Calculated properties

Task: estimate the HSE06 result for BFN in Amm2, orthorhombic (spins alternating (001) planes).
Answer: theoretical band gap 2.26 eV

Task: estimate the PBE result for IrRuSi<sub>4</sub> in P4/mmm, tetragonal (on the lattice of RuCoSi4).
Answer: mean distance to the nearest neighbour 2.383 Å and mean distance from the Ir site to its 8 nearest neighbours 2.404 Å

Q: What does LDA+U give for InSi<sub>2</sub>SbO<sub>8</sub> in I-4m2, tetragonal?
A: The theoretical smallest direct gap is 1.184 eV.

Task: estimate the WC result for Bi<sub>2</sub>Ni in P31m, trigonal.
Answer: density of states within about 0.2 eV of the Fermi level 0.430 states/eV per atom

Task: estimate the PET-OMat-S (machine-learned potential) result for Al<sub>7</sub>RhTi<sub>4</sub> in Pmmm, orthorhombic.
Answer: volume 15.7 Å³ per atom

Q: What does PBEsol give for Sc<sub>2</sub>InBN<sub>4</sub> in Cm, monoclinic (-1.5% biaxial strain in the (010) plane)?
A: The lattice constant a is 11.23 Å, the lattice constant b is 3.509 Å, the lattice constant c is 5.651 Å, the density is 4.610 g/cm³, the mean distance to the nearest neighbour is 1.826 Å and the shortest distance from Sc to its first shell of neighbours is 2.018 Å.

Task: estimate the PBE result for Al<sub>3</sub>P<sub>2</sub>As in P3m1, trigonal (-1% uniaxial strain along [0001]).
Answer: energy relative to the unstrained cell 0.974 meV/atom and uniaxial stress, positive in tension -1.446 GPa

Q: What does PBEsol give for InAl2As3 in P3m1 (-1% biaxial strain in the (0001) plane)?
A: The volume is 24.2 Å³ per atom.

Q: What does PBE give for AlInAsSb in Pmm2, orthorhombic?
A: The volume is 29.5 Å³ per atom.

Q: What does LDA give for indium(III) nitride?
A: The shear modulus (Hill average) is 55.33 GPa, the Young's modulus (Hill average) is 147.4 GPa, the elastic constant C11 is 226.4 GPa, the elastic constant C12 is 118.0 GPa, the elastic constant C13 is 96.28 GPa and the elastic constant C33 is 238.8 GPa.
When InN (P63mc) is measured, the C12 is 104 GPa (wurtzite, 300 K). When InN (P63mc) is measured, the C11 is 225 GPa (film, grazing-incidence inelastic x-ray scattering), the C13 is 108 GPa (film, grazing-incidence inelastic x-ray scattering) and the C33 is 265 GPa (film, grazing-incidence inelastic x-ray scattering).

Q: What does rSCAN give for MgB<sub>2</sub>Br<sub>8</sub> in P-3m1, trigonal (at 8 GPa)?
A: The theoretical smallest direct gap is 1.998 eV.

Q: What does PW91 give for GeHfO<sub>3</sub> in Pm-3m, cubic?
A: The theoretical smallest direct gap is 1.903 eV.